CaRuO₄ (#88), +1% biaxial strain in the (001) plane by optB88-vdW → net magnetic moment μ 0.00 μB/atom
Sn₃Si₁₁ (#160), on the lattice of Ge3Si11 by DFT-HSE06 (remark: doubtful) → calculated minimum direct band gap 0.924 eV
antiperovskite Sc₃AlC by DFT-r2SCAN → formation energy per atom -0.74 eV atom⁻¹
AgSbSn₂ (#123) by PET-OMat-S (machine-learned potential) → mean atomic volume 25.0 A^3/atom
Pd2AuZn3 (P4/mmm), at 2.5 GPa by DFT-r2SCAN → a-axis length 2.935 angstrom, c 9.948 angstrom, density 11.74 g cm⁻³, average nearest-neighbour interatomic distance 2.638 angstrom, minimum first-shell coordination distance d_min of Au 2.732 angstrom, maximum distance from Au to its first-shell neighbors 2.935 angstrom
sodium hexachloroplumbate (#164) by DFT-HSE06 (remark: without LO-TO splitting) → highest Γ-point phonon frequency 285 cm⁻¹
caesium hexafluorobromate (#166) by DFT (LDA) → lowest zone-centre optic mode frequency (negative when imaginary) 61.74 cm⁻¹
Cd₂ZnSeTe₂ (#8) by PET-MAD-S 1.6 (machine-learned potential) → modulus of rigidity (Hill average) 17.05 GPa, VRH-averaged elastic modulus E 45.24 GPa, ν_VRH 0.327, polycrystalline longitudinal sound velocity 3.431 km s⁻¹, shear sound speed (polycrystalline) 1.740 km s⁻¹, θ_D^el 185.5 K
CaMnF6 (R-3m) by DFT-HSE06 → lowest zone-centre optic mode frequency (negative when imaginary) -57.15 cm⁻¹
Te₂O₃F₂ (#2), -1% biaxial strain in the (001) plane by rVV10 → calculated bandgap 3.04 eV
YRu2GeSi (I4mm) by optB86b-vdW → lowest zone-centre optic mode frequency (negative when imaginary) 127.0 cm⁻¹
ordered Hf₀.₅Ti₀.₅Te₂ (#10), at 6 GPa by HISS+SOC → electronic DOS in a window of about ±0.2 eV centered on the Fermi energy 0.198 states/eV per atom
Mg6Ir2Rh (P-3m1) by DFT-HSE06 → calculated bandgap 0.00 eV
PdPtSn2S8 (P-1) by DFT (LDA) → formation energy per atom -0.53 eV atom⁻¹
ordered Mg₀.₇₅Hg₀.₂₅O (#187) by DFT-HSE06 → density 5.407 g cm⁻³, average nearest-neighbour interatomic distance 2.061 angstrom, a-axis length 3.630 angstrom, c 9.081 angstrom, average distance from the Hg site to its 5 nearest neighbors 2.260 angstrom
Ti3Ir2PtAl3 (P-62m) by DFT-r2SCAN (remark: without LO-TO splitting) → highest Γ-point phonon frequency 386 cm⁻¹
InPbS₃ (#162) by r2SCAN+D3(BJ) → mean atomic volume 27.7 A^3/atom
ordered Mg₀.₅Cd₀.₂₅Zn₀.₂₅Te (#156) by PBEsol+U → mean atomic volume 32.2 A^3/atom
FeTeSe (Pmn21) by PET-OMat-S (machine-learned potential) → lowest zone-centre optic mode frequency (negative when imaginary) 113.7 cm⁻¹, average κ_L at 300 K 17.40 W/m·K, lattice thermal conductivity (κ_xx + κ_yy + κ_zz)/3 at 300 K with one isotope per element 18.99 W/m·K
niobium trialuminide (#123) by r2SCAN+SOC → mean atomic volume 16.5 A^3/atom
Pd3In (Pm-3m), -1.6% uniaxial strain along [110] by DFT-PBEsol → lowest zone-centre optic mode frequency (negative when imaginary) 122.4 cm⁻¹
Sr₂AlVO₆ (#225) by DFT-r2SCAN → mean atomic volume 11.0 A^3/atom
Ge₂HfO₄ (#135) by DFT-PBEsol → static dielectric constant 18.2
CsKAs2O4 (C2) by DFT-PBEsol → formation energy per atom -1.49 eV atom⁻¹
beta-magnesium silver antimonide, +1.5% biaxial strain in the (100) plane by SCAN+rVV10 → mean atomic volume 22.1 A^3/atom [experimental value: unstrained MgAgSb (I-4c2): volume 22.27 Å³/atom (diffraction)]
W₂MoSi (#40) by PBEsol+DMFT → highest long-lived on-site d-electron moment in the paramagnetic (PM) phase 0.084 μB, maximum short-time (τ = 0) d-shell moment 1.717 μB, effective mass enhancement 1.031
Al4PAs3 (Pmm2) by GW (G0W0@r2SCAN) → calculated minimum direct band gap 2.230 eV
In₃BP₄ (#25), on the lattice of Ga3BP4 by HSE12s → calculated minimum direct band gap 0.742 eV
Cd₂Zr₃O₈ (#12), -0.8% uniaxial strain along [001] by DFT-PBEsol → lowest zone-centre optic mode frequency (negative when imaginary) 87.57 cm⁻¹, direction-averaged optical dielectric constant 4.563, isotropically averaged refractive index n(λ → ∞) 2.136
KSr₂O₆I (#148), -1.5% biaxial strain in the (11-20) plane by DFT-r2SCAN → static dielectric constant 9.8
Ge₂LaNbO₆ (#146) by DFT-HSE06 → calculated minimum direct band gap 3.550 eV
Cs₅AgCl₄ (#139), +0.8% uniaxial strain along [001] by DFT-HSE06 → mean atomic volume 46.4 A^3/atom